First-principles data

- rhombohedral Ca4SiO6 [R-3c, No. 167], element: Ca: a learned potential, harmonic, on a structure that the potential relaxed and DFT didn't MLIP-predicted lowest ω_opt(Γ) (< 0 if imaginary) 123 cm^-1, MLIP highest zone-center phonon frequency without the non-analytical correction 664 cm^-1, lowest cell-doubling zone-boundary phonon frequency (MLIP, imaginary modes shown as negative) 97 cm^-1, most negative phonon frequency (MLIP, 0 if no imaginary modes) 0 cm^-1, upper limit of the phonon spectrum predicted by an ML potential 775 cm^-1, MLIP-predicted mean phonon wavenumber 371 cm^-1
- tetragonal CaBe2Si2 [I4/mmm, No. 139]: r2SCAN+rVV10 ΔEf -0.27 eV per atom
- tetragonal AgHg2AsCl2 [I-42d, No. 122]: DFT (r2SCAN) m*_DOS,e 0.20 m₀, minimum directional electron effective mass 0.20 m₀, maximum directional electron effective mass 0.24 m₀, splitting between the lowest and next conduction bands at the conduction band minimum 2.76 eV, density of states effective mass of holes mdh 1.45 m₀, smallest principal effective mass of holes 1.49 m₀
- orthorhombic Nb3GeC [Cmcm, No. 63]: DFT (PBEsol) ΔEf -0.64 eV per atom
- monoclinic TiNbSe3S3 [Pm, No. 6], wavelength: 633, thickness: 10: r2SCAN, for the best-conducting or the mean polarisation ħω_p of the lowest plasmon (most conductive polarisation or polarisation average) 20.37 eV
- orthorhombic LiTmSn2 [Cmcm, No. 63]: DFT (r2SCAN) ΔEf -0.41 eV per atom
- trigonal LuAgCd2Se4 [P3m1, No. 156], temperature: 300, bands: hse06, carriers: electrons, doping: 19: strained cells' levels (r2SCAN, without spin-orbit coupling) CBM deformation potential E_def 4.4 eV
- monoclinic NaAgBi2S4 [C2, No. 5]: PBEsol, harmonic PBEsol ⟨F⟩ of Ag 34 N/m
- tetragonal CaCu2As2 [I4/mmm, No. 139]: DFT (r2SCAN) magnetic moment 0.00 μ_B/atom
- trigonal Mg3Ga2N4 [P-3m1, No. 164]: hybrid DFT (HSE06) calculated min. direct gap 2.06 eV
- monoclinic Mo2SbS2 [P2_1/m, No. 11]: r2SCAN, from the Fermi surface ⟨ħω_p⟩ 2.67 eV
- PdPS [P2/c]: r2SCAN+rVV10 magnetic moment 0.00 μ_B/atom
- monoclinic RbSb2F7 [P2_1/m, No. 11]: DFT (r2SCAN) volume per atom 18.9 Å³/atom [measured: RbSb2F7 (P21/c): volume 18.00 Å³/atom (diffraction)]
- orthorhombic TlNbOF4 [Pmna, No. 53]: r2SCAN+rVV10 volume per atom 15.6 Å³/atom
- hexagonal Ra2CuSbF2 [P6_3/mmc, No. 194]: DFT (PBEsol) volume per atom 25.5 Å³/atom
- orthorhombic Cs2TeSe2 [Imm2, No. 44], gap: HSE06, wavelength: 589, thickness: 500: r2SCAN+rVV10 with independent particles and HSE06's gap, at long wavelengths long-wavelength refractive index (IPA) 2.54, static birefringence Δn (IPA) 0.849
- hexagonal YCl [P6_3/mmc, No. 194]: DFT (r2SCAN) D_calc 4.65 g/cm3, ΔE vs. competing phases 278 meV per atom, cohesive energy Ec 4.24 eV per atom, D(EF) 0.19 per eV per atom
- monoclinic Ge2P2S6 [Pc, No. 7]: DD-RSH-CAM with spin-orbit coupling calculated smallest vertical gap relative to the band gap Eg, both from DD-RSH-CAM 0.07 eV
- tetragonal Zr2Hg [I4/mmm, No. 139]: DFT (PBEsol) volume per atom 21.7 Å³/atom
- gamma-InSe [R3m, No. 160]: rev-vdW-DF2 volume per atom 29.8 Å³/atom
- tetragonal ScHfON [P4/mmm, No. 123]: DFT (r2SCAN) ΔEf -2.45 eV per atom
- SbAsO4 [P21/m]: r2SCAN, of the electrons alone, at long wavelengths index of refraction 1.938, refractive index anisotropy (Δn) 0.271
- trigonal HgIn2S2 [P-3m1, No. 164]: an independent-particle absorption spectrum (r2SCAN+rVV10, shifted to HSE06's gap) birefringence Δn at 589 nm 0.133, RI at 589 nm 3.28, calculated optical absorption edge minus bandgap 0.37 eV
- cubic La4Bi3Te [Pm-3m, No. 221]: DFT (r2SCAN) ΔEf -1.47 eV per atom
- hexagonal Ba3La2Ge3 [P6_3/mcm, No. 193]: DFT (PBE) volume per atom 35.3 Å³/atom
- rhombohedral ZrCl [R-3m, No. 166]: r2SCAN+rVV10 negative of the ratio of the real to the imaginary part of the permittivity at 1550 nm 0.00, R(1550 nm) 34 %, reflectance difference between polarizations at 1550 nm 5 points
- tetragonal RhPd4InSe [P4/mmm, No. 123]: DFT (r2SCAN) magnetic moment 0.00 μ_B/atom
- trigonal Ca3Mg2Au2P4 [P-3m1, No. 164]: r2SCAN+rVV10 ΔEf -1.06 eV per atom
- ThAgAsO [P4/nmm]: DFT (r2SCAN) volume per atom 18.3 Å³/atom
- tetragonal RbAu [I4_1/amd, No. 141]: DFT (r2SCAN) D_calc 6.39 g/cm3, ΔE vs. competing phases 21 meV per atom, cohesive energy Ec 2.39 eV per atom, D(EF) 0.39 per eV per atom [measured: RbAu (CsCl type, Pm-3m): density 6.78 g/cm³]
- HgAs2O6 [P-31m]: hybrid DFT (HSE06) HSE06 band gap 2.64 eV
- tetragonal Mg2SiO4 [I4/mmm, No. 139]: a calculation of effective masses (r2SCAN on HSE06's structure, without spin-orbit coupling) average hole effective mass 1.29 m₀, m*_DOS,e 0.44 m₀, minimum directional electron effective mass 0.42 m₀, maximum directional electron effective mass 0.52 m₀, splitting between the lowest and next conduction bands at the conduction band minimum 3.13 eV, density of states effective mass of holes mdh 2.59 m₀